Simulation summary

beryllium diphosphide (BeP$_{2}$) [I4$_{1}$/amd], (213) surface plane / r2SCAN / surface formation energy 1.13 J/m^2
brookite titanium(IV) oxide [Pbca] / r²SCAN+rVV10 / cell volume per atom 10.7 Å3/atom [observed: volume = 10.72 Å³/atom (diffraction)]
Hf$_{5}$Si$_{4}$ [P4$_{1}$2$_{1}$2], P at an interstitial site (P$_{\mathrm{i}}$) / r2SCAN / E$_{bind}$ (single P interstitial) -0.59 eV / effective volume of one added phosphorus atom 16.9 Å³ / net cell magnetic moment change ΔM for one added P atom 0.00 μB
CaTiGeO5 [C2/c], Ca vacancy / r²SCAN, against HSE06's band edges / donor ionization energy ΔE$_{D}$ from the conduction band edge 3.37 eV / acceptor ionisation energy (E$_{A}$ − E$_{V}$) 1.11 eV / energy separation between the deepest defect level and the nearest band edge 1.25 eV